## YHBrI [R3m]
rev-vdW-DF2 results
theoretical band gap: 3.05 eV

## chalcopyrite CuGaTe2, +1% uniaxial strain along [100]
HSE results
theoretical band gap: 1.30 eV
measured: unstrained CuGaTe2 (chalcopyrite, I-42d): band gap 1.24 eV

## MgBeGe2P4 [I-4]
r2SCANh results
theoretical band gap: 2.00 eV

## Al3BP4 [P-4m2]
PBEsol+D3 results
theoretical band gap: 0.92 eV

## Sr2SeH2 [I4/mmm], +2.25% shear strain between [110] and [001]
HSE results
theoretical band gap: 3.13 eV

## HfSSe [P21/m]
GW (G0W0 from r2SCAN) results
theoretical band gap: 1.72 eV

## Pd4Au [Immm], +1.5% biaxial strain in the (010) plane
HSEsol results
theoretical band gap: 0.00 eV

## Ba3Ca [P-6m2]
HISS results
theoretical band gap: 0.00 eV

## Mg2Cd3Te5 [R3m], -1% biaxial strain in the (10-10) plane
MS0 results
theoretical band gap: 1.45 eV
measured: Cd0.6Mg0.4Te (alloy, F-43m): band gap 2.35 eV (film, 5 K)

## Ta3ZrW2 [P4/mmm], +3% uniaxial strain along [001]
HSE results
theoretical band gap: 0.00 eV

## YSc3In2N6 [P2/m]
HSE results
theoretical band gap: 1.91 eV

## Ga2AlNAs2 [P3m1], on the lattice of In2AlNAs2
r2SCAN+SOC results
theoretical band gap: 0.00 eV